Simulation summary

GGA-PBEsol gives W2GeSi3 in P4mm, No. 99 a volume per atom of 13.7 Å³/atom.

r²SCAN gives Sc3GaAlN5 in I4mm, No. 107 a volume per atom of 10.5 Å³/atom.

PET-OMAD-S+D3(BJ) (machine-learned potential) gives Cd3Hg2Te5 in R3m, No. 160 a volume per atom of 33.1 Å³/atom.

SevenNet-0 (machine-learned potential) gives RuNiCu in P4mm a volume per atom of 12.4 Å³/atom.

r²SCAN predicts that Sc4Zr2Cr2ON in I4/mmm, No. 139 (remark: doubtful) has a volume per atom of 17.5 Å³/atom.

OFR2 predicts that IrNiSi4 in P4/mmm, No. 123 has a volume per atom of 14.1 Å³/atom.

r²SCAN+D3(BJ)+SOC predicts that CsMgAuSe2 in P2/c has a volume per atom of 29.1 Å³/atom.

GGA-PBEsol gives RbK3AuICl2 in Pm, No. 6 a volume per atom of 36.1 Å³/atom.

vdW-DF3-opt2 gives Sc4Au3In in R-3m, No. 166 (at a pressure of 3 GPa) a volume per atom of 19.3 Å³/atom.

PET-MAD-S 1.6 (machine-learned potential) gives Ca4Mg4SeSTe6 in Pm, No. 6 a volume per atom of 34.0 Å³/atom.

MACE-MPA-0 (machine-learned potential) gives ScGa2AlN4 in P-4m2 (-3% biaxial strain in the (110) plane) a volume per atom of 11.7 Å³/atom.

GGA-PBEsol predicts that Sc2GaAlN4 in I-4, No. 82 has a volume per atom of 12.5 Å³/atom.

MACE-MPA-0 (machine-learned potential) gives KNO2 in Cm, No. 8 a volume per atom of 19.6 Å³/atom. In the lab, it shows a volume of 18.41 Å³/atom (diffraction).

r²SCAN+rVV10 gives ZrPt2S2Te4 in P3m1, No. 156 a volume per atom of 24.2 Å³/atom.

HSE predicts that MgSnO3 in P21/m, No. 11 (ε_[010] = -1.6%, uniaxial) has a volume per atom of 12.9 Å³/atom.

PET-MAD-S 1.6 (machine-learned potential) gives Ca2HgZnSe4 in R3m, No. 160 a volume per atom of 30.6 Å³/atom.

GGA-PBEsol predicts that HfTi2Si6 in C222 has a volume per atom of 14.5 Å³/atom.

DFT-LDA gives HgMg3Te4 in Amm2, No. 38 a volume per atom of 33.3 Å³/atom.

GGA-PBEsol gives In3GaAl3Sb7 in R3m, No. 160 a volume per atom of 31.4 Å³/atom.

GGA-PBEsol predicts that ScGaAlN3 in I4mm, No. 107 (ε_[001] = +1.6%, uniaxial) has a volume per atom of 9.8 Å³/atom.

MACE-MPA-0 (machine-learned potential) gives Pt2Au3 in R-3m (+1% biaxial strain in the (0001) plane) a volume per atom of 17.1 Å³/atom.

GGA-PBEsol gives Ba4Tl3InBi3As in Cm, No. 8 a volume per atom of 37.1 Å³/atom.

rVV10 predicts that In3GaSe2S2 in R3m, No. 160 (+1% isotropic strain within the (0001) plane) has a volume per atom of 28.0 Å³/atom.

BEEF-vdW predicts that SnGe5N8 in F-43m, No. 216 (-0.8% isotropic strain within the (001) plane) has a volume per atom of 10.8 Å³/atom.